r2SCAN+rVV10 predicts that Gd(OH)$_{2}$Cl·H$_{2}$O (C2/m, no. 12) has a theoretical lowest direct bandgap of 3.62 eV.
r2SCAN+rVV10 gives Sc2Te3 (R-3m) a theoretical lowest direct bandgap of 1.37 eV.
HSE06 predicts that CuGaBr4 (P-42c) has a theoretical lowest direct bandgap of 3.31 eV.
HSEsol gives Cs3PS3 (P213) a theoretical lowest direct bandgap of 3.30 eV, a theoretical density of 3.43 g/cm3 and an E$_{hull}$ (compound itself excluded from the hull) of 32 meV/atom.
r2SCAN+U predicts that Ra$_{2}$CrF$_{6}$ (I4/mmm, no. 139) has a theoretical lowest direct bandgap of 1.68 eV.
HSE06 predicts that defect chalcopyrite ZnGa$_{2}$Se$_{4}$ has a theoretical lowest direct bandgap of 2.52 eV. In experiments on ZnGa2Se4 (I-4), the band gap is 2.2 eV (defect chalcopyrite, 298 K, approximate).
HSE06 gives Ba$_{3}$ZnON$_{2}$ (P4/mmm, no. 123) a theoretical lowest direct bandgap of 1.29 eV.
HSE06 gives K$_{2}$Nb$_{2}$O$_{5}$S (P4mm, no. 99) a theoretical lowest direct bandgap of 2.25 eV.
HSE06 gives minrecordite CaZn(CO$_{3}$)$_{2}$ a theoretical lowest direct bandgap of 7.15 eV.
HSE06 predicts that rhombohedral AgBiSe$_{2}$ (R-3m, no. 166) has a theoretical lowest direct bandgap of 1.39 eV.
r2SCAN predicts that CrTiF5 (C2/c) has a theoretical lowest direct bandgap of 0.63 eV.
HSE06 predicts that Tl$_{2}$Hg$_{2}$PdCl$_{8}$ (C2/m, no. 12) has a theoretical lowest direct bandgap of 3.12 eV.
HSE06 predicts that LiYTe2 (R-3m) has a theoretical lowest direct bandgap of 2.89 eV, a theoretical density of 5.11 g/cm3 and an E$_{hull}$ (compound itself excluded from the hull) of -25 meV/atom.
r2SCAN gives YMoIBr$_{5}$ (F222, no. 22) a theoretical lowest direct bandgap of 2.51 eV.
HSE06 predicts that RbBe$_{4}$As$_{3}$ (P4/mmm, no. 123) has a theoretical lowest direct bandgap of 1.46 eV.
HSE06+D3 predicts that SrMg$_{2}$N$_{2}$ (P-3m1, no. 164) has a theoretical lowest direct bandgap of 3.25 eV and a theoretical density of 4.00 g/cm3.
LAK predicts that Li$_{5}$Mg$_{2}$P$_{3}$ (P-3m1, no. 164) has a theoretical lowest direct bandgap of 2.38 eV.
r2SCANh gives LiCuGa$_{2}$O$_{4}$ (Pc, no. 7) a theoretical lowest direct bandgap of 1.17 eV, a theoretical density of 5.08 g/cm3 and an E$_{hull}$ (compound itself excluded from the hull) of 87 meV/atom.
HSE06 gives Rb$_{2}$TaIBr$_{6}$ (Fd-3m, no. 227) a theoretical lowest direct bandgap of 3.20 eV.
HSE06 predicts that Li$_{2}$PtO$_{3}$ (C2/m, no. 12) has a theoretical lowest direct bandgap of 3.83 eV. Experimentally, Li2PtO3 (C2/m) has a band gap of 2.3 eV (UV-visible reflectance).
HSE06 predicts that CuCd(OH)$_{4}$ (P2$_{1}$, no. 4) has a theoretical lowest direct bandgap of 3.72 eV.
HSE06 gives cubic ZrO$_{2}$ (Fm-3m, no. 225) a theoretical lowest direct bandgap of 5.40 eV. In experiments on ZrO2 (monoclinic, P21/c), the smallest direct gap is 5.3 eV (electron energy loss spectroscopy).
HSE06 gives TlCuP$_{2}$S$_{6}$ (R3, no. 146) a theoretical lowest direct bandgap of 1.60 eV.
HSE06+D3 predicts that Cu3BI6 (C2) (no spin) has a theoretical lowest direct bandgap of 2.69 eV and a theoretical density of 5.68 g/cm3.
HSE06 predicts that ordered Mg$_{0.5}$Cd$_{0.5}$Se$_{0.25}$S$_{0.75}$ (P-4m2, no. 115) has a theoretical lowest direct bandgap of 2.65 eV.
HSE06 predicts that MnFeSe$_{2}$ (Cm, no. 8) has a theoretical lowest direct bandgap of 2.89 eV.
r2SCANh predicts that Li$_{2}$ZnO$_{2}$ (P-42m, no. 111) has a theoretical lowest direct bandgap of 4.05 eV and a theoretical density of 3.64 g/cm3.
HSE06 predicts that Tl$_{5}$Nb$_{2}$S$_{4}$Cl$_{9}$ (Immm, no. 71) has a theoretical lowest direct bandgap of 2.42 eV.
PBE gives SrBiO$_{2}$Br (C2/m, no. 12) a theoretical lowest direct bandgap of 3.31 eV.
HSE06+D3 predicts that CdAsO$_{2}$Cl (P1, no. 1) has a theoretical lowest direct bandgap of 4.69 eV, a theoretical density of 4.80 g/cm3 and an E$_{hull}$ (compound itself excluded from the hull) of 5 meV/atom.
HSE06 gives RbTaNiAs$_{2}$ (I-4m2, no. 119) a theoretical lowest direct bandgap of 0.40 eV.
HSE06 predicts that triclinic Tl₆ThI₁₀ (P1̄) has a theoretical lowest direct bandgap of 3.13 eV.